Computed values

DFT (PBEsol) predicts that L10 FePt (+1% uniaxial deformation along [100]) (remark: without LO-TO splitting) has a top zone-centre optical mode of 238 cm⁻¹. DFT (PBEsol) gives KNa2H3F6 (space group C2/m) a static dielectric constant ε0 of 5.1. DFT (PBEsol) gives In2AlAs2Sb (space group I-4m2, No. 119) (under 3 GPa pressure) (remark: without LO-TO splitting) a top zone-centre optical mode of 339 cm⁻¹. HSE06 hybrid DFT gives θ-TaN (space group P-6m2) (+0.75% biaxial strain in the (10-10) plane) a V/N of 10.8 Å3/atom. As measured, unstrained TaN (P-6m2) has a volume of 10.78 Å³/atom (diffraction). DFT (PBEsol) predicts that Pb2Cd2Se3Te (space group Pm, No. 6) has a ρ of 6.007 g/cm³, an average distance from each atom to its closest neighbor of 2.721 angstrom, a lattice parameter a of 7.731 angstrom, a unit-cell parameter b of 4.469 angstrom, a c-axis lattice parameter of 8.031 angstrom and an angle β between the conventional lattice vectors a and c of 90.74 degrees. PET-OMat-S (machine-learned potential) gives MgNb2Ni3 (space group P4/mmm) a formation energy of -0.14 eV/atom. HSE06 hybrid DFT gives NbRuGe (space group P-6m2, No. 187) a calculated electronic band gap of 0.00 eV. r2SCAN meta-GGA gives CuAl3P2Se2 (space group P-4m2) (+1% biaxial strain in the (001) plane) a strain energy Es of 1.470 meV per atom and a mean in-plane stress σ∥ (positive = tensile) of 1.108 GPa. HSE06 hybrid DFT predicts that HgWO4 (space group I41/a, No. 88) has a lowest optical-branch frequency at the BZ center (negative for an imaginary mode) of 67.16 cm⁻¹. DFT-LDA predicts that Ag2In2Zr2TeSe5 (space group Pm, No. 6) (remark: doubtful: it includes the strain energy of another functional's geometry) has an energy relative to the composition-weighted average of AgInZrTe3 and AgInZrSe3 in their P21/m forms of 23.84 meV per atom. DFT (PBEsol) predicts that La2NiSn3 (space group Pmm2, No. 25) has a V/N of 26.0 Å3/atom. r2SCAN meta-GGA predicts that In2AlGaS4 (space group Cm, No. 8) has a minimum first-shell distance around S of 2.225 angstrom and a maximum first-shell bond length around sulfur of 2.309 angstrom.